DFT results

CoAsO4 (C2/m), 2D sheet, 4 layers thick by DFT (r2SCAN) → calculated bandgap 1.91 eV
CuGeSiP3, (010)-cut slab, ~8 Å thick, indexed on the ordered crystal's axes, outermost P replaced by Sb by DFT-PBEsol → calculated bandgap 0.00 eV
SrTaNO2 (Ima2) by DFT (r2SCAN) → calculated bandgap 1.25 eV; vs observed: SrTaNO2 (perovskite, I4/mcm): optical gap 2.2 eV (diffuse reflectance)
HfZr2MoC4(010) slab (C2/m), 8.1 Å thick by DFT (r2SCAN) → calculated bandgap 0.00 eV
La3Ni(100) slab (Pnma), 3.5 Å thick by AM05 → calculated bandgap 0.00 eV
TaPd2 (Immm) by HISS+SOC → calculated bandgap 0.00 eV
Sb2SeTe2 (P21/m) by HSE06+D3 → calculated bandgap 0.48 eV; vs observed: Sb2SeTe2 (alloy, R-3m): band gap 0.38 eV (4.2 K, infrared transmission)
InAl3As3Sb (Cm), (010) surface, 4.2 Å film by HISS → calculated bandgap 2.59 eV
LiCaCoH6, (110)-cut slab, approximately 9 Å thick, with Br on the outermost H sites by vdW-DF2 → calculated bandgap 0.00 eV
MgLaCu(10-10) slab (P-62m), 6.6 Å thick by EV93 → calculated bandgap 0.00 eV
MoRu2(0001) slab (P63/mmc), 13.0 Å thick by HSEsol → calculated bandgap 0.00 eV
Ta2W3(0001) slab (R-3m), 13.9 Å thick by hybrid DFT (HSE06) → calculated bandgap 0.00 eV
SrAg2Al2 (I4/mmm) by hybrid DFT (HSE06) → calculated bandgap 0.00 eV
Ti2ZnO(001) slab (Cmcm), 6.2 Å thick by hybrid DFT (HSE06) → calculated bandgap 0.00 eV
SrSiF (C2/m) by hybrid DFT (HSE06) → calculated bandgap 0.89 eV
Ta2Cr(001) slab (I4/mmm), 19.3 Å thick by DFT (r2SCAN) → calculated bandgap 0.00 eV
RuCo2CuAl4 (I4/mmm), (100) surface, 3.9 Å film by hybrid DFT (HSE06) → calculated bandgap 0.00 eV
Co (cobalt) (P6/mmm), (0001) facet, 3.2 Å thick by DFT-PBEsol → calculated bandgap 0.00 eV; vs observed: bulk Co (P63/mmc): band gap 0 eV (a metal, no gap)
RbCuFCl2 (I4/mcm) by HSE12s → calculated bandgap 0.00 eV
CoPt2(001) slab (Cmcm), 9.5 Å thick by DFT (LDA) → calculated bandgap 0.00 eV
Cu4Cd2TiSnSe4Te4 (Amm2) by HSEsol → calculated bandgap 0.87 eV
AuInBi (P63mc) by HSE12s → calculated bandgap 0.00 eV
MgCd2ZnSe4(11-20) slab (P3m1), 8.4 Å thick by hybrid DFT (HSE06) → calculated bandgap 2.81 eV
TaNiPt (Pmmn) by DFT-PBEsol → calculated bandgap 0.00 eV
V5WRu4 (P4/mmm), (110) surface, 8.5 Å film by DFT (LDA) → calculated bandgap 0.00 eV
PdSnSe4 (C2/m), 2D sheet, 1 ML by HISS → calculated bandgap 1.41 eV
Nb5Ga3(101) slab (I4/mcm), 6.8 Å thick by BEEF-vdW → calculated bandgap 0.00 eV; vs observed: bulk Nb5Ga3 (tetragonal, I4/mcm): band gap 0 eV (a metal, no gap)
Cd6Se5Te(10-10) slab (P31m), 6.5 Å thick by DFT (r2SCAN) → calculated bandgap 2.14 eV
ScInCrO6 (Fmm2) by evGW0@PBEsol → calculated bandgap 4.18 eV
Pd6Au3In2Sb(001) slab (Immm), 19.3 Å thick by DFT (LDA) → calculated bandgap 0.00 eV
LiAuH2 (R-3m) by mTASK → calculated bandgap 1.60 eV
Au3SbBi2, (100)-cut slab, t_film ≈ 14 Å, surface ∥ parent {11-20}_hex, As replacing the outermost Bi by hybrid DFT (HSE06) → calculated bandgap 0.00 eV